DFT results

GLLB-SC run on H4ScNF4 (space group I4/mcm) finished: computed minimum direct band gap = 10.62 eV
hybrid DFT (HSE06) run on Pb3Nb2SnO9 (space group Pm) finished: computed band gap = 2.9 eV
DFT (PBE) run on CaSrSn2O6 (space group P4/mmm) finished: lowest optical phonon frequency at Γ (imaginary shown as negative) = -125.3 cm⁻¹
mBJ run on Sr2BiTaO6 (space group Pmm2) (remark: doubtful) finished: mh* (harmonic average over directions) = 1.242 m₀
SevenNet-0 (machine-learned potential) run on MgZn3S4 (space group Pmm2), +2% biaxial strain in the (001) plane finished: cell volume per atom = 21 Å^3/atom
r2SCAN+D3(BJ) run on BSbO4 (space group I4_1/amd) finished: lowest optical phonon frequency at Γ (imaginary shown as negative) = 148.5 cm⁻¹, mean high-frequency relative permittivity = 4.117, n_avg (long-wavelength limit, mean over directions) = 2.029, refractive index difference ne − no = -0.021
MACE-MPA-0 (machine-learned potential) run on CuCo2Ni (space group Pmm2) finished: cell volume per atom = 11 Å^3/atom
PBEsol+D3(BJ)-ATM run on ZnSe (space group P4/nmm) finished: lowest optical phonon frequency at Γ (imaginary shown as negative) = 79.97 cm⁻¹
PBE+D3(BJ) run on AlB5As6 (space group Amm2) finished: formation energy = 0.5 eV/atom
GFN1-xTB (tight binding) run on Sn3Si7 (space group I-4m2), +1.5% uniaxial strain along [001] finished: ΔE vs. the undeformed cell = 1.265 meV atom⁻¹, stress along the uniaxial loading direction (positive for tension) = 0.920 GPa
DFT (PBE) run on Ag, +2% uniaxial strain along [001] finished: DOS near EF (about ±0.2 eV) = 0.275 states/eV per atom, ⟨vF⟩ = 13.92 10⁵ m/s, ΔE vs. the undeformed cell = 0.486 meV atom⁻¹, stress along the uniaxial loading direction (positive for tension) = 0.872 GPa
DFT (PBE) run on RuCo4Si10 (space group C2/m), at 2 GPa finished: DOS near EF (about ±0.4 eV) = 0.333 states/eV per atom
PET-OMAD-S (machine-learned potential) run on Zn3S2Te (space group I-4m2) finished: lowest optical phonon frequency at Γ (imaginary shown as negative) = 57.87 cm⁻¹
PET-OMAD-S+D3(BJ) (machine-learned potential) run on Ga4TeSeS2 (space group P3m1) finished: C44 = 11.67 GPa
r2SCAN+rVV10 run on MgZnO2 (space group Pmn2_1), -2.4% uniaxial strain along [001] finished: ΔE vs. the undeformed cell = 2.129 meV atom⁻¹, stress along the uniaxial loading direction (positive for tension) = -2.253 GPa
GW (G0W0 from PBE) run on LiNbO3-type MgSiO3 finished: computed band gap = 8.2 eV; vs measured: MgSiO3 (enstatite, Pbca): band gap = 8.8 eV (300 K, normal-incidence specular reflectance)
PET-OMat-S (machine-learned potential) run on K2OsMoO6 (space group P4/mmm) finished: C44 = 87.44 GPa, isotropic Poisson ratio (VRH) = 0.247, polycrystalline longitudinal sound velocity = 7.120 km s⁻¹, shear sound speed (polycrystalline) = 4.125 km s⁻¹, Debye temperature derived from elastic moduli = 590.8 K
DFT (PBEsol) run on hetaerolite (ZnMn2O4) finished: largest atomic spin magnetic moment = 3.527 Bohr magnetons
SevenNet-l3i5+D3(BJ) (machine-learned potential) run on NaZnBO3 (space group C2/c) finished: lowest optical phonon frequency at Γ (imaginary shown as negative) = -52.97 cm⁻¹
r2SCAN+rVV10 run on PdTaNbSe6 (space group Cm), -1.5% biaxial strain in the (001) plane finished: maximum first-shell bond length around tantalum = 2.736 Å, strain along the (001) plane normal = 0.500 %
DFT (PBE) run on tetragonal PbTiO3, -1.5% uniaxial strain along [100] finished: c = 4.824 Å, crystallographic density Dx = 7.150 g/cm³, mean nearest-neighbour (NN) spacing = 1.988 Å, shortest O nearest-neighbour distance = 1.744 Å, maximum first-shell bond length around oxygen = 2.000 Å, avg. transverse strain εT = 0.744 %; vs measured: unstrained PbTiO3 (P4mm): density = 7.9 g/cm³ (single crystal); unstrained PbTiO3 (tetragonal perovskite, P4mm): a = 3.904, c = 4.152 Å (300 K)
DFT (PBEsol) run on TaNbAs2O10 (space group Pm) finished: cell volume per atom = 11 Å^3/atom
MACE-MPA-0 (machine-learned potential) run on Ca2CoAg (space group P4/mmm), +2% biaxial strain in the (001) plane finished: cell volume per atom = 23 Å^3/atom
DFT (PBEsol) run on double perovskite MgLa2ZrO6, +0.75% uniaxial strain along [100] finished: computed band gap = 4.2 eV
DFT (PBE) run on BaCr2Sb2S (space group P4/mmm), on the lattice of BaTi2Sb2S finished: DOS near EF (about ±0.2 eV) = 0.371 states/eV per atom, spin polarization near EF = 51.93 %, largest atomic spin magnetic moment = 3.326 Bohr magnetons
DFT (PBE) run on WCr3N4 (space group P-6m2), -2.4% biaxial strain in the (11-20) plane (remark: doubtful) finished: strain along the (11-20) plane normal = 1.607 %
DFT (PBEsol) run on Mg3ZnO4 (space group R-3m) finished: cell parameter a = 2.992 Å, c = 29.23 Å, crystallographic density Dx = 4.447 g/cm³, mean nearest-neighbour (NN) spacing = 2.107 Å, shortest distance between zinc and a neighbouring atom = 2.134 Å
GFN1-xTB (tight binding) run on Al6P5As (space group P3m1) finished: bulk modulus B = 69 GPa
DFT (PBEsol) run on LiFeP2O7 (space group P2_1), -1.5% biaxial strain in the (001) plane finished: largest atomic spin magnetic moment = 4.070 Bohr magnetons, ΔE vs. the undeformed cell = 2.266 meV atom⁻¹, mean in-plane stress σ∥ (positive = tensile) = -1.674 GPa; vs measured: unstrained LiFeP2O7 (P21): ordered moment = 4.6 μB (for Fe, at 1.5 K)
DFT (PBE) run on B2 TiCo (space group Pm-3m) finished: cell volume per atom = 13 Å^3/atom
r2SCAN+D3(BJ) run on AlB7N8 (space group P-6m2), at 1 GPa finished: cell parameter a = 2.599 Å, c = 26.11 Å, crystallographic density Dx = 2.334 g/cm³, mean nearest-neighbour (NN) spacing = 1.501 Å, shortest Al nearest-neighbour distance = 1.501 Å, maximum first-shell bond length around aluminum = 1.501 Å
DFT (PBE) run on Cs2NaInCl6 (space group Fm-3m), -1.6% biaxial strain in the (001) plane finished: CBM effective mass = 0.44 m₀